Calculated properties

crystal & space group & system & functional & remark & result & expt. \\
\hline
orthorhombic ordered Sn$_{0.25}$Si$_{0.75}$ & Fmm2 & strained +1.8% in shear between [100] and [001] & GGA-PBEsol & - & frequency of the lowest Γ-point optical mode (negative values denote imaginary frequencies) 88.67 1/cm & - \\
rhombohedral Ge$_{2}$Si$_{2}$C & R3m & -2% biaxial strain parallel to (0001) & GGA-PBEsol & doubtful & strain energy E$_{s}$ 8.090 meV atom⁻¹ & - \\
Pt2Ni3Ge2Si3 & P3m1 & - & WC & - & N(E) within ~0.2 eV of E$_{F}$ 0.463 states/eV per atom & - \\
orthorhombic SiO$_{2}$ & Pna2$_{1}$ & +3% biaxial strain in (001), no Poisson relaxation & PBE+D3(BJ) & - & electron band mass 0.56 m_e & SiO2 (amorphous): electron mass 0.5 m_e (film, tunnelling effective mass, thermally grown thin oxide, Fowler-Nordheim tunnelling) \\
rhombohedral NaLiSbNbS$_{6}$ & R3 & uniaxially strained by +4.5% along [0001] & GGA-PBE & - & lattice constant a 6.354 Å; cell parameter along the c axis 22.73 Å; crystal density 2.739 g/cm³; average distance from each atom to its closest neighbor 2.498 Å; shortest S–neighbor distance in the first coordination shell 2.361 Å; distance from S to its farthest first-shell neighbor 3.081 Å & - \\
Co & Fm-3m & - & GGA-PBEsol & - & N(E) within ~0.2 eV of E$_{F}$ 1.138 states/eV per atom; average electron speed at the Fermi level 3.768 10⁵ m/s; spin polarisation of the electronic states near the Fermi level -74.09 %; G$_{VRH}$ 114.6 GPa; E$_{Hill}$ 296.8 GPa; C$_{11}$ 331.4 GPa & Young's modulus 199.7 GPa (β (fcc), 298 K), C11 225 GPa (298 K); Co (P63/mmc): shear modulus 80 GPa (298 K) \\
MoW$_{2}$S$_{3}$Se$_{3}$ & - & 2D form, uniaxial ΔL/L$_{0}$ = +2.4% along the in-plane direction orthogonal to a shortest lattice vector & r²SCAN & - & lattice constant a 3.235 Å; unit-cell edge length b 17.27 Å; average distance from each atom to its closest neighbor 2.451 Å; vertical distance between the top and bottom atoms 3.376 Å; shortest Se–neighbor distance in the first coordination shell 2.529 Å; distance from Se to its farthest first-shell neighbor 2.568 Å & - \\
zircon-type VLuO$_{4}$ & I4$_{1}$/amd & uniaxially strained by +1.5% along [001] & PET-OMat-S (machine-learned potential) & - & frequency of the lowest Γ-point optical mode (negative values denote imaginary frequencies) 93.78 1/cm & - \\
tetragonal Sc$_{2}$CuNaTe$_{4}$ & P4/mmm & - & AM05 & - & N(E) within ~0.2 eV of E$_{F}$ 0.273 states/eV per atom & - \\
HfNb2N3 & P-3m1 & - & GGA-PBE & - & N(E) within ~0.2 eV of E$_{F}$ 0.452 states/eV per atom & - \\
monoclinic Al$_{2}$S$_{3}$ & Cc & in the Ga$_{2}$S$_{3}$ lattice & rev-vdW-DF2 & doubtful & electron band mass 0.31 m_e & - \\
orthorhombic GaCu$_{2}$Ag$_{3}$Ni$_{2}$ & Pmmm & - & TPSS & - & density of states at the Fermi level 0.306 states/eV per atom & - \\